First-principles data

Crystal	Symmetry	System	measured	Functional	Remark	Result
C2 Si1 Ti1	P-4m2, no. 115	-	-	MS2	doubtful: it includes the strain energy of another functional's geometry	formation energy -0.02 eV per atom
O5 Sc2 Sr2	P4/mmm, no. 123	-1% uniaxial strain along [100]	-	HSE06	-	calculated smallest direct gap 3.502 eV; energy relative to the unstrained cell 0.046 meV/atom; uniaxial stress, positive in tension -0.096 GPa
Ge1 O2	Ama2, no. 40	-	Ge1 O2 (amorphous): refractive index 1.607 (at 589 nm)	PBEsol	-	onset of strong absorption (10 per μm) 4.561 eV; reflectance at 589 nm 7.439 %; refractive index at 589 nm 1.750; extinction coefficient at 589 nm 0.000; refractive index at 193 nm 1.561
Mn1 Sb3 Zr5	P6$_{3}$/mcm, no. 193	spins alternating (0001) planes	-	PBEsol	-	density of states within about 0.4 eV of the Fermi level 0.810 states/eV per atom; largest spin moment on one atom 0.000 μB; energy relative to the ferromagnetic start 19.87 meV per Mn atom
Cd4 Cs1 O2 Rb3 Te4	P1, no. 1	-	-	HSE12s	-	calculated smallest direct gap 2.367 eV
As1 Sb1 Sc2	R-3m, no. 166	-	-	AM05	-	density of states within about 0.4 eV of the Fermi level 0.213 states/eV per atom
Au3 Fr1 K2 Sb2	R-3m, no. 166	on the lattice of FrK2Ag3Sb2	-	HSE06	-	calculated smallest direct gap 1.575 eV
ZnSiN2	R-3m	on the lattice of ZnCN2	-	r²SCAN	-	calculated band gap 0.00 eV
Sc3Li4Si4	Immm	-	-	PET-OMat-S (machine-learned potential)	-	volume 16.1 Å³ per atom
Al4 As3 In3 P4	R3m, no. 160	-	-	MACE-MPA-0 (machine-learned potential)	-	volume 24.1 Å³ per atom
B2 Mo1 V1	Amm2, no. 38	-	-	PET-OMat-S (machine-learned potential)	without LO-TO splitting	highest zone-center phonon 708 cm⁻¹
Ag1 Al1 Mg2 Te4	I-42m, no. 121	-	-	PBEsol	-	bulk modulus 42 GPa
Co1 Ir5	C2/m, no. 12	spins 120° spiral	-	PBEsol	doubtful	energy relative to the parallel start 27.08 meV per Co atom
Ga1 K1 Te2	I-42d, no. 122	-	-	PET-OMAD-S+D3(BJ) (machine-learned potential)	doubtful: it relaxed to a cell whose proportions differ from the given one's by over 8%	formation energy -0.59 eV per atom
Cs1 F2 Tl1	Amm2, no. 38	on the lattice of RbTlF2	-	DD-r2SCANH	-	calculated band gap 5.54 eV
Cd1 Pb3 S3 Se1	R3m, no. 160	-	-	r²SCAN	-	formation energy -0.66 eV per atom
CO2	Pbcn	at 1 GPa	-	rVV10	-	electron effective mass 0.72 electron masses
Ba2 Ge1 Si1 Sr2	P-4m2, no. 115	-	-	r²SCAN	-	volume 40.3 Å³ per atom
Be1 Cd3 Mg2 Te6	P3m1, no. 156	-	-	LDA	-	hole mass (harmonic mean over directions) 0.253 m_e
Cs2CdSnTeSe3	Cmm2	-	-	PBEsol	-	electron effective mass 0.78 electron masses
cubic LaAlO$_{3}$	-	-	volume 11.11 Å³/atom (diffraction)	PBEsol+D3	-	volume 10.7 Å³ per atom
O6 Sc1 Y3	R3, no. 146	+1.6% uniaxial strain along [0001], other dimensions held	-	r²SCAN	-	energy relative to the unstrained cell 2.111 meV/atom; uniaxial stress, positive in tension 3.057 GPa
Nb1 Ni2 V3	P4/mmm, no. 123	-	-	PBEsol	-	bulk modulus 201 GPa
Ti4 W5	P-3m1, no. 164	-	-	r²SCAN	-	volume 16.0 Å³ per atom